First-principles data

ordered Ba1.5Sr0.5GeO3 (#164), +1% biaxial strain in the (10-10) plane by rMS-RPBEl → orientationally averaged effective hole mass (harmonic average) 1.019 m₀
Rh5VNb4 (#123) by BEEF-vdW (remark: doubtful: it includes the strain energy of another functional's geometry) → formation energy -0.4 eV/atom
WCrN2 (#8), -1.5% biaxial strain in the (001) plane by DFT-HSE06 → magnetic moment per atom 0.0 Bohr magnetons per atom
Sn2ZrS6 (#164) by N12-SX → theoretical E_g (direct) 2.453 eV
Pt5CrAs (#123) by WC (remark: doubtful: it includes the strain energy of another functional's geometry) → formation energy -0.2 eV/atom
Sc3AsS3 (#11) by WC (remark: doubtful: it includes the strain energy of another functional's geometry) → formation energy -1.8 eV/atom
NbPd5Si (P4/mmm) by r²SCAN+D3(BJ)-ATM → theoretical energy gap 0.0 eV
NbSeSH (R3m), -4.5% uniaxial strain along [11-20], other dimensions held by DFT (LDA) → orientationally averaged effective hole mass (harmonic average) 0.756 m₀
Fe3Ni4Co (#139), on the lattice of CoPt4Fe3 by DFT-PBEsol (remark: doubtful) → magnetic moment per atom 1.6 Bohr magnetons per atom
Mg4Au3 (#139), +1.2% biaxial strain in the (110) plane by DFT-r2SCAN → strain perpendicular to the (110) plane -0.635 %
VTa2HfC3 (#160) by DFT-r2SCAN → lattice parameter along the a axis 3.119 angstrom, cell length c 30.34 angstrom, theoretical density 12.22 g cm⁻³, average distance from each atom to its closest neighbor 2.168 angstrom, shortest bond length from Ta to its first coordination sphere 2.201 angstrom, maximum distance from Ta to its first-shell neighbors 2.293 angstrom
orthorhombic SnWO4 by HSEsol → theoretical energy gap 2.1 eV [lab value: band gap 1.7 eV (α, orthorhombic)]
CdAg2SiSe2Te2 (#7) by DFT-r2SCAN → formation energy -0.3 eV/atom
Pb2H2Cl4 (#14) by rVV10 → incompressibility 14 GPa
ZrGeTe4 (Cmc21), at 1.5 GPa by DFT-HSE06 → theoretical energy gap 0.6 eV [lab value: ZrGeTe4 (Cmc21) at ambient pressure: band gap 0.5 eV (photoresponse onset)]
SrAg2O2 (#164) by DFT-r2SCAN → formation energy -1.2 eV/atom
C7H8N4Te (P21) by EV93 (remark: doubtful) → electron effective mass 5.44 m₀
C6H4BBrO2 (#15), -0.75% biaxial strain in the (001) plane by r²SCAN+D3(BJ) → theoretical E_g (direct) 3.946 eV
VS (P63mc), spins up-down-up-down by SOGGA → density of states N(E) averaged over approximately E_F ± 0.4 eV 0.917 states/eV per atom, maximum site-projected spin moment 1.860 Bohr magnetons, energy with respect to the calculation started from parallel spins -22.46 meV per V atom
Ru4CuAl3 (P4/mmm) by DFT-PBEsol → density of states N(E) averaged over approximately E_F ± 0.4 eV 0.939 states/eV per atom
Pt2NiPdSe8 (P-1) by rVV10 → density of states N(E) averaged over approximately E_F ± 0.4 eV 0.405 states/eV per atom, modulus of rigidity (Hill average) 27.51 GPa, Hill-averaged Young's modulus 71.55 GPa, isotropic Poisson ratio (VRH) 0.300
ZnHgCd4S6 (#156), on the lattice of Cd4HgZnSe6 by DFT-PBEsol → incompressibility 32 GPa
Pd2Co (#63), spins up-up-down-down by DFT-PBEsol → average distance from each atom to its closest neighbor 2.607 angstrom
InRu2Ta (#225), +6.75% shear strain between [110] and [001] by OFR2 → theoretical energy gap 0.0 eV